First-principles data

We ran HSE06 hybrid DFT on monoclinic Ba2SiTe4 (P21/m) and found that its ΔE_f is -1.25 eV atom⁻¹.
We ran r2SCAN meta-GGA on a (010)-oriented triclinic Bi(N3)3 surface (P-1) and found that its γ_surf is 0.11 J m⁻².
When orthorhombic Y3MgIn2 (Cmmm) is calculated with r2SCAN meta-GGA, the density is 5.40 g/cc, the ΔE vs. competing phases is 26 meV/atom, the cohesion energy is 3.64 eV atom⁻¹ and the D(E_F) is 0.60 per eV per atom.
When Ca5Ge3O11 (P-1) is calculated with HSE06 hybrid DFT, the calculated minimum vertical gap between the valence and conduction bands is 5.19 eV and the calculated band gap in the presence of spin-orbit coupling is 5.19 eV.
We ran HSE06 hybrid DFT on AsF5 (P63/mmc) and found that its calculated minimum vertical gap between the valence and conduction bands is 7.63 eV.
We ran r²SCANh on tetragonal double perovskite Sr2GaSbO6 (remark: without LO-TO splitting) and found that its ω_max(Γ) is 808 cm-1.
When ZnAl2O4 spinel (Fd-3m) is calculated with TASK, the calculated energy band gap is 5.94 eV.
When triclinic CoSb(PO4)2 (P-1) is calculated with r²SCAN+U+rVV10, the shear modulus is 38 GPa and the Young's modulus (Y) is 96 GPa.
When monoclinic Mo2SbAs3O12 (Pm) is calculated with perturbation theory (r²SCAN), the electronic dielectric constant supplied to AMSET is 4.7.
We ran r²SCAN+rVV10 on Ti3SnO8 (Immm) and found that its cell volume per atom is 10.8 Å^3/atom.
When a (110)-oriented orthorhombic Fe5Co surface (Cmmm) is calculated with r2SCAN meta-GGA, the work function is 4.21 eV.
We ran r2SCAN meta-GGA on monoclinic InGa2AlO6 (C2/c) and found that its κ_ph,a (300 K, r2SCAN BTE) is 10.37 W/(m K), its phonon thermal conductivity along b at 300 K from r²SCAN Boltzmann transport calculations is 12.37 W/(m K), its lattice thermal conductivity along the c axis at 300 K (BTE, r2SCAN) is 16.63 W/(m K), its Λ_50 at 300 K (phonon BTE, r2SCAN) is 118.2 nm, its κ_L (avg., isotopically pure, 300 K, r2SCAN-BTE) is 13.25 W/(m K) and its relative weight of four-phonon processes in the scattering of heat-conducting phonons at 300 K (r2SCAN Boltzmann transport) is 3.7 %.
We ran phonons at Γ and the response to a field (r²SCAN+rVV10) on monoclinic Ge2TeS2 (Cc) and found that its DC dielectric constant specified in the AMSET settings is 9.4 and its ħω_po is 26 meV.
We ran r²SCAN+rVV10 on tetragonal Ca4MnS5 (I-4) (remark: the magnetic order is undecided) and found that its largest atom-resolved magnetic moment is 4.22 μB, its magnetization is 0.20 T and its lowest energy among non-FM spin configurations, referenced to FM is 0.0 meV per magnetic atom.
When orthorhombic Ag3AsS4 (Pmn21) is calculated with r²SCAN+rVV10, the density is 5.02 g/cc, the ΔE vs. competing phases is 10 meV/atom and the cohesion energy is 3.24 eV atom⁻¹.
When a (110)-oriented orthorhombic AlSiCN surface (Pca21) is calculated with r2SCAN meta-GGA, the γ_surf is 2.52 J m⁻².
We ran r2SCAN meta-GGA on a (010)-oriented orthorhombic ordered Cu2Te2.5S0.5 surface (Pmmn) and found that its work function is 4.66 eV.
When monoclinic CuBSeS (Cc) is calculated with strained cells' levels (r²SCAN, without spin-orbit coupling), the electron deformation potential is 2.9 eV.
When orthorhombic NdCo2AsN (Cmcm) is calculated with r2SCAN meta-GGA, the shear modulus is 86 GPa and the Young's modulus (Y) is 216 GPa.
When orthorhombic Sc2TeS2 (Immm) is calculated with r2SCAN meta-GGA, the largest eigenvalue of κ_lat (r2SCAN, phonon BTE, T = 300 K) is 7.51 W/(m K) and the fraction of bulk lattice thermal conductivity retained at a grain size of 50 nm at 300 K (r2SCAN) is 53.4 %.
When Ga27As25N2 (P1) is calculated with r2SCAN meta-GGA, the high-frequency dielectric constant is 12.15, the lowest optical phonon frequency at Γ is 57 cm-1, the highest Γ-point phonon frequency including LO–TO splitting is 517 cm-1 and the largest principal static dielectric constant is 15.1.
When LaYO2(O2) (Cm) is calculated with r²SCAN's bands fitted to HSE06's (with spin-orbit coupling), the SOC-included HSE06 gap of the input bands is 5.41 eV.
We ran r2SCAN meta-GGA on trigonal Ga4V2O9 (P-3c1) and found that its net spin moment is 0.00 μ_B/atom.
When Bi4Te5Se (C2/m) is calculated with r²SCAN+rVV10, the cell volume per atom is 35.0 Å^3/atom.
When stannite Ag2CdGeSe4 (I-42m) is calculated with r2SCAN meta-GGA, the cell volume per atom is 26.4 Å^3/atom.
When Mg2Ni3Sn2 (R3m) is calculated with GGA-PBEsol, the calculated energy band gap is 0.00 eV.
When Ba2WO5 (Pnma) is calculated with an independent-particle absorption spectrum (r²SCAN, shifted to HSE06's gap), the calculated absorption onset offset E_onset − E_g is 0.08 eV, the birefringence (λ = 589 nm) is 0.040 and the refractive index at a wavelength of 589 nm is 2.11.
We ran fully quasi-harmonic phonons in HSE06 (with r²SCAN's k-mesh correction) on chalcopyrite LiAlTe2 and found that its α_V/3 (300 K, full QHA, HSE06) is 11.8 ×10⁻⁶ K⁻¹.
When tetragonal In4GeBi2Te (I-42m) is calculated with G₀W₀@r²SCAN, the inelastic mean free path of electrons at 5 eV from one-shot GW is 2.3 nm, the τ_h at 2 eV (G₀W₀) is 21.6 fs and the inelastic mean free path (IMFP) of 2 eV holes from G₀W₀ is 6.4 nm.
We ran evGW0 from r²SCAN on orthorhombic SnWO4 and found that its minimum vertical QP gap in eigenvalue-only self-consistent GW with fixed W (evGW0) is 2.83 eV. Experiment gives SnWO4 (β, P213) a band gap of 2.7 eV (approximate).
When cubic SrTiO3 (Pm-3m) (element: Ti) is calculated with harmonic phonons in HSE06 (as a correction to r²SCAN's), the lowest HSE06 optical phonon frequency at Γ (negative if imaginary) is -104 cm-1, the highest Γ-point phonon frequency without LO-TO splitting (HSE06) is 536 cm-1, the wavenumber of the softest cell-doubling phonon with the HSE06 hybrid functional (negative when imaginary) is -41 cm-1, the largest imaginary phonon frequency (HSE06, given as negative, 0 if none) is -104 cm-1 and the highest phonon wavenumber from the HSE06 hybrid functional is 858 cm-1. When SrTiO3 (Pm-3m) is measured, the highest zone-centre phonon is 544 cm⁻¹ (cubic perovskite, single crystal, 300 K, infrared ellipsometry).
We ran r²SCAN+U with independent particles and r²SCAN+U's gap, where absorption reaches 1 per μm on BaFe2O4 (Cmc21) and found that its absorption onset (α = 1 μm⁻¹) is 3.59 eV.